DFT results

Formula	Space group	Case	Method	Remark	Result	measured
SnGeSb2Te5	Cm	(010) surface, 12.2 Å film	r2SCAN	-	calculated direct gap E_g,dir 0.604 eV	-
zinc-blende InP	F-43m	(110) surface, 8.4 Å film	PBE	-	electron affinity χ 4.02 eV	electron affinity 4.4 eV ((110) face, derived from the photoelectric threshold)
CaCo2As2	I4/mmm	-	PBE	-	unit-cell parameter a 4.017 Å; length of lattice vector c 10.26 Å; density ρ 6.173 g/cm^3; average distance from each atom to its closest neighbor 2.496 Å; shortest interatomic distance 2.330 Å	c = 10.273 Å (ThCr2Si2-type collapsed tetragonal, x-ray diffraction)
perovskite KMgF3	-	substitutional cesium impurity at the potassium site, site fraction 1/7	r2SCAN	-	energy of substitution 0.80 eV	-
Al3PAsSb	P3m1	neutral Al vacancy (next to 1 As and 3 Sb), 24-atom cell	PBE	doubtful	total spin magnetic moment of the cell 0.001 Bohr magnetons; maximum local spin moment 0.000 Bohr magnetons	-
Mg2Zn2SeTe3	Pmm2	-	PBE	-	average electron effective mass 0.13 m₀	-
Zr2SiGe3	Cm	-	PW91	-	ΔE_f -0.59 eV/atom	-
Ge3Si	P3m1	substitutional tin impurity at the germanium site (site 5 of 9), site fraction 1/27	PET-MAD-S 1.6 (machine-learned potential)	-	energy of substitution 0.36 eV	-
elpasolite Rb2KCrF6	-	-	MACE-MPA-0 (machine-learned potential)	-	cell volume per atom 18.6 Å³/atom	volume 17.14 Å³/atom (diffraction)
Ge3Sn3P2N6	P-6	-	PBE	-	cell volume per atom 18.0 Å³/atom	-
NiAl2	I4/mmm	neutral nickel monovacancy, Ni-rich limit, 27-atom supercell	LDA	doubtful: it includes the strain energy of another functional's geometry	formation enthalpy 1.82 eV	-
CdZnNBr(11-20)	R3m	3.5-Å-thick slab	SCAN	-	electron affinity χ 4.10 eV	-